Task: estimate the MACE-MPA-0 (machine-learned potential) result for tetragonal Fe3 Ni4 Pt1 [No. 123] (remark: without LO-TO splitting).
Answer: maximum zone-center phonon frequency (no LO-TO splitting) 250 cm⁻¹

Q: What does SevenNet-l3i5 (machine-learned potential) give for rhombohedral Hf1 Nb1 O4 [No. 166] (remark: without LO-TO splitting)?
A: The maximum zone-center phonon frequency (no LO-TO splitting) is 549 cm⁻¹.

Task: estimate the r2SCAN+D3(BJ) result for tetragonal Bi1 Lu1 O1 S2 [No. 129] (remark: without LO-TO splitting).
Answer: maximum zone-center phonon frequency (no LO-TO splitting) 537 cm⁻¹

Q: What does CHGNet 0.3.0 (machine-learned potential) give for cubic Li3Bi (biaxial ε_∥ = -1.2%, (001) plane) (remark: without LO-TO splitting)?
A: The maximum zone-center phonon frequency (no LO-TO splitting) is 267 cm⁻¹.

Task: estimate the DFT (PBE) result for rhombohedral Al1 In1 O3 [No. 155] (remark: without LO-TO splitting).
Answer: maximum zone-center phonon frequency (no LO-TO splitting) 649 cm⁻¹

As measured, Lu2O3 (Ia-3) has a highest zone-centre phonon of 612 cm⁻¹ (Raman).
Q: What does DFT (PBEsol) give for A-type Lu2O3 [No. 164] (remark: without LO-TO splitting)?
A: The maximum zone-center phonon frequency (no LO-TO splitting) is 533 cm⁻¹.

Q: What does SevenNet-l3i5 (machine-learned potential) give for tetragonal Ni2 O5 Sr2 [No. 123] (remark: without LO-TO splitting)?
A: The maximum zone-center phonon frequency (no LO-TO splitting) is 580 cm⁻¹.

Task: estimate the DFT-LDA result for LaLuAl2O6 [R32] (remark: without LO-TO splitting).
Answer: maximum zone-center phonon frequency (no LO-TO splitting) 782 cm⁻¹

Q: What does r2SCAN+rVV10 give for cubic Al1 Ba2 O6 Ta1 [No. 225] (remark: without LO-TO splitting)?
A: The maximum zone-center phonon frequency (no LO-TO splitting) is 791 cm⁻¹.

Task: estimate the PET-MAD-S 1.6 (machine-learned potential) result for CdZnTe2 [P3m1] (-1.5% uniaxial strain along [11-20]) (remark: without LO-TO splitting).
Answer: maximum zone-center phonon frequency (no LO-TO splitting) 175 cm⁻¹

Task: estimate the PET-OMat-S (machine-learned potential) result for HfZn [Pm-3m] (remark: without LO-TO splitting).
Answer: maximum zone-center phonon frequency (no LO-TO splitting) 159 cm⁻¹

Experiment gives Gd2O3 (Ia-3) a highest zone-centre phonon of 569 cm⁻¹ (powder, Raman).
Task: estimate the DFT (PBE) result for hexagonal Gd2O3 [P-3m1] (remark: without LO-TO splitting).
Answer: maximum zone-center phonon frequency (no LO-TO splitting) 452 cm⁻¹

Q: What does PBE+D3(BJ) give for trigonal Al2 As1 Ga1 N2 [No. 156] (remark: without LO-TO splitting)?
A: The maximum zone-center phonon frequency (no LO-TO splitting) is 621 cm⁻¹.

Task: estimate the PET-OMat-S (machine-learned potential) result for rhombohedral Cd5 S1 Se7 Zn3 [No. 160] (remark: without LO-TO splitting).
Answer: maximum zone-center phonon frequency (no LO-TO splitting) 269 cm⁻¹

Q: What does SevenNet-0 (machine-learned potential) give for cubic Ca1 Fe1 H6 Mg1 [No. 216] (biaxial ε_∥ = +1.5%, (110) plane) (remark: without LO-TO splitting)?
A: The maximum zone-center phonon frequency (no LO-TO splitting) is 2010 cm⁻¹.

Q: What does DFT-LDA give for orthorhombic O1 Sn1 [No. 31] (remark: without LO-TO splitting)?
A: The maximum zone-center phonon frequency (no LO-TO splitting) is 473 cm⁻¹.

Task: estimate the r2SCAN meta-GGA result for tetragonal La1 Mg7 [No. 123] (biaxial ε_∥ = +2%, (001) plane) (remark: without LO-TO splitting).
Answer: maximum zone-center phonon frequency (no LO-TO splitting) 242 cm⁻¹

Q: What does DFT-LDA give for B2 ZrCo [Pm-3m] (remark: doubtful; without LO-TO splitting)?
A: The maximum zone-center phonon frequency (no LO-TO splitting) is 193 cm⁻¹.

Q: What does SevenNet-0 (machine-learned potential) give for L12 Pt3Ga (remark: without LO-TO splitting)?
A: The maximum zone-center phonon frequency (no LO-TO splitting) is 145 cm⁻¹.

Task: estimate the MACE-MPA-0 (machine-learned potential) result for monoclinic Al1 O3 Y1 [No. 8] (remark: without LO-TO splitting).
Answer: maximum zone-center phonon frequency (no LO-TO splitting) 833 cm⁻¹

Q: What does PET-OMat-S (machine-learned potential) give for a sheet of Se1 Sn1 (remark: without LO-TO splitting)?
A: The maximum zone-center phonon frequency (no LO-TO splitting) is 194 cm⁻¹.

Task: estimate the MACE-MPA-0 (machine-learned potential) result for La2YAlO6 [P4/mmm] (remark: without LO-TO splitting).
Answer: maximum zone-center phonon frequency (no LO-TO splitting) 795 cm⁻¹

Task: estimate the DFT-LDA result for hexagonal Li1 Pb1 Si1 [No. 194] (remark: without LO-TO splitting).
Answer: maximum zone-center phonon frequency (no LO-TO splitting) 325 cm⁻¹

In experiments on InN (F-43m), the highest zone-centre phonon is 457 cm⁻¹ (film, Raman scattering).
Task: estimate the AM05 result for wurtzite InN [No. 186] ([0001] axis strained by -1.5%, remaining dimensions unchanged) (remark: without LO-TO splitting).
Answer: maximum zone-center phonon frequency (no LO-TO splitting) 570 cm⁻¹

In experiments on Mg1 Nb2 O6 (Pbcn), the highest zone-centre phonon is 906.8 cm⁻¹ (powder, doped, Raman).
Q: What does SevenNet-0 (machine-learned potential) give for orthorhombic Mg1 Nb2 O6 [No. 65] (remark: without LO-TO splitting)?
A: The maximum zone-center phonon frequency (no LO-TO splitting) is 800 cm⁻¹.

In the lab, Mg1 N2 Si1 (wurtzite-derived orthorhombic, Pna21) shows a highest zone-centre phonon of 1026 cm⁻¹ (powder, Raman).
Task: estimate the DFT (PBE) result for trigonal Mg1 N2 Si1 [No. 156] (remark: without LO-TO splitting).
Answer: maximum zone-center phonon frequency (no LO-TO splitting) 1024 cm⁻¹

Q: What does DFT (PBE) give for monoclinic Ag1 Ba1 Na1 Se4 Sn1 [No. 5] (remark: without LO-TO splitting)?
A: The maximum zone-center phonon frequency (no LO-TO splitting) is 221 cm⁻¹.

Task: estimate the DFT (PBEsol) result for HfNiSi [F-43m] (remark: without LO-TO splitting).
Answer: maximum zone-center phonon frequency (no LO-TO splitting) 311 cm⁻¹

Task: estimate the DFT (PBEsol) result for trigonal C6 Si5 Sn1 [No. 156] (remark: without LO-TO splitting).
Answer: maximum zone-center phonon frequency (no LO-TO splitting) 934 cm⁻¹

Task: estimate the DFT (PBEsol) result for tetragonal C2 Nb1 V1 [No. 123] (remark: without LO-TO splitting).
Answer: maximum zone-center phonon frequency (no LO-TO splitting) 679 cm⁻¹

Task: estimate the MACE-MPA-0 (machine-learned potential) result for monoclinic As4 Cs1 La1 Ni4 [No. 12] (remark: without LO-TO splitting).
Answer: maximum zone-center phonon frequency (no LO-TO splitting) 231 cm⁻¹

Q: What does DFT (PBE) give for marcasite-type RuAs2 [Pnnm] (remark: without LO-TO splitting)?
A: The maximum zone-center phonon frequency (no LO-TO splitting) is 293 cm⁻¹.